Calculations on BaMnSb2 (#139) (under 4 GPa pressure) with HSE06 hybrid DFT yield a largest local magnetic moment (spin contribution) of 4.279 μ_B. In the lab, BaMnSb2 (I4/mmm) shows an ordered moment of 3.95 μB (for Mn, at 4 K, by neutron diffraction, on a single crystal).
With DFT (PBEsol), we obtain for GeSi7 (#38) (under 1.5 GPa pressure) a calculated lowest direct band-gap energy E_dir of 0.492 eV.
With DFT (PBE), we obtain for Ti4PtPd3Si8 (#6) a shortest Pt–neighbor distance in the first coordination shell of 2.438 Å and a distance from Pt to its farthest first-shell neighbor of 2.706 Å.
With PW91, we obtain for SrSc2SnO6 (R32) a calculated band-gap energy of 1.35 eV.
With PBE+D3(BJ), we obtain for AlCl3 (C2/m) (+2% biaxial strain in the (001) plane, other dimensions held) a ⟨dNN⟩ of 2.344 Å, a shortest Cl–neighbor distance in the first coordination shell of 2.344 Å and a distance from Cl to its farthest first-shell neighbor of 2.345 Å.
Calculations on Si2CGe (#8) (biaxially strained by -1.5% in the (001) plane, cell otherwise fixed) with rVV10 yield a DOS within ~0.2 eV of EF of 0.337 states/eV per atom and a mean biaxial stress (tension positive) of -2.279 GPa.
Calculations on L10 NiFe (#123) (biaxially strained by +2.4% in the (001) plane, cell otherwise fixed) with DFT-LDA yield a magnetization M of 1.59 μB per atom. Measurements on unstrained NiFe (alloy, Fm-3m) find a saturation moment per atom of 1.64 μB (magnetic induction).
Calculations on SiO2 (silicon(IV) oxide) (#182) with non-SCC DFTB (tight binding) yield a volume per atom of 14.7 Å3/atom. In experiments on SiO2 (P3221), the volume is 12.56 Å³/atom (diffraction).
With HSE06@PBE, we obtain for ZrSnO4 (#7) a calculated lowest direct band-gap energy E_dir of 4.553 eV.
Calculations on SrReSbBi (#139) with DFT (PBEsol) yield a mass per unit volume of 9.693 g/cm3, a ⟨dNN⟩ of 2.961 Å, a lattice parameter a of 4.270 Å, a lattice constant c of 22.72 Å and a mean Sr-site bond distance (CN = 12) of 3.469 Å.
With PET-OMAD-S+D3(BJ) (machine-learned potential), we obtain for Ge2SiN4 (#6) ([010] axis strained uniaxially by -1%) a volume per atom of 11.5 Å3/atom.
With PET-OMat-S (machine-learned potential), we obtain for InAlO3 (#194) (remark: without LO-TO splitting) a maximum zone-center phonon frequency (no LO-TO splitting) of 743 cm^-1.
With DFT (PBE), we obtain for MgCdHg2Te4 (#25) a volume per atom of 36.1 Å3/atom.
With HSE06@PBE, we obtain for a sheet of WMoSe4 (+2.4% uniaxial strain along a shortest lattice vector) an IP of 5.36 eV.
Calculations on PdCo3GeSi3 (#146) with PET-OMat-S (machine-learned potential) (remark: without LO-TO splitting) yield a maximum zone-center phonon frequency (no LO-TO splitting) of 382 cm^-1.
Calculations on Sr2TiFeO6 (#225) with DFT-LDA (remark: doubtful) yield a magnetization M of 0.20 μB per atom.
With MACE-MPA-0 (machine-learned potential), we obtain for Li2CoCl4 (#65) (biaxially strained by -3% in the (001) plane) a ΔE vs. the undeformed cell of 6.953 meV atom⁻¹ and a mean biaxial stress (tension positive) of -1.961 GPa.
With r2SCAN meta-GGA, we obtain for TiMo (#65) a lattice parameter a of 3.180 Å, a b-axis lattice constant of 4.665 Å, a lattice constant c of 4.264 Å, a mass per unit volume of 7.550 g/cm3, a ⟨dNN⟩ of 2.660 Å and a minimum distance from Mo to any other atom of 2.660 Å.
Calculations on Ca2SrTi3O9 (#38) with SevenNet-0 (machine-learned potential) yield a frequency of the lowest Γ-point optical mode (negative values denote imaginary frequencies) of 72.10 cm^-1.
With optB88-vdW, we obtain for TiPb2S4Se2 (#164) (with the lattice vectors of TiSn2S4Se2) a calculated band-gap energy of 0.00 eV.
Calculations on MoFeGe (#189) with PET-OMat-S (machine-learned potential) (remark: not the ground state) yield a volume per atom of 13.7 Å3/atom.
With PET-OMat-S (machine-learned potential), we obtain for TiWMoC2 (#160) a frequency of the lowest Γ-point optical mode (negative values denote imaginary frequencies) of 108.0 cm^-1.
Calculations on Sr2TiSnO6 (#123) (ordered, space group P4/mmm, 67% unlike pairs) with DFT (PBEsol) yield an energy difference ΔE with respect to the Fm-3m ordered configuration of 7.993 meV atom⁻¹.
Calculations on Co2Ir2NiCu3 (#1) with AM05 yield a DOS within ~0.4 eV of EF of 1.137 states/eV per atom, a spin polarization P close to the Fermi level of -37.72 % and a largest local magnetic moment (spin contribution) of 1.791 μ_B.
With PW91, we obtain for MgGeN2 (magnesium germanium nitride) (#156) a volume per atom of 12.6 Å3/atom.
With GFN1-xTB (tight binding), we obtain for zinc-blende InP (F-43m) (-1% biaxial strain in the (001) plane) a volume per atom of 26.5 Å3/atom. Measurements on unstrained InP (F-43m) find a volume of 25.27 Å³/atom (diffraction).
With PBE+D3(BJ), we obtain for 2H-WSe2 (P63/mmc) (+1% biaxial strain in the (0001) plane, other dimensions held) a frequency of the lowest Γ-point optical mode (negative values denote imaginary frequencies) of 24.63 cm^-1 and a mean clamped-ion dielectric constant of 13.06.
With DFT (PBE), we obtain for HgCuAs (#129) (under 1.5 GPa pressure) a volume per atom of 18.6 Å3/atom.
With PET-MAD-S 1.6 (machine-learned potential), we obtain for Pb3Zn2SeTe4 (#12) ([100] axis strained uniaxially by -0.8%) a volume per atom of 32.3 Å3/atom.
Calculations on ThCr2Si2-type BaCo2As2 with AM05 (remark: doubtful: it includes the strain energy of another functional's geometry) yield a ΔHf of -0.61 eV per atom.
Calculations on Pr3InN (#221) (biaxially strained by +1.6% in the (001) plane, cell otherwise fixed) with PET-OMat-S (machine-learned potential) yield a ΔE vs. the undeformed cell of 6.900 meV atom⁻¹ and a mean biaxial stress (tension positive) of 2.551 GPa.
With GFN1-xTB (tight binding), we obtain for B6N5P (#8) (biaxially strained by -1% in the (010) plane) an electron band mass of 1.39 mₑ.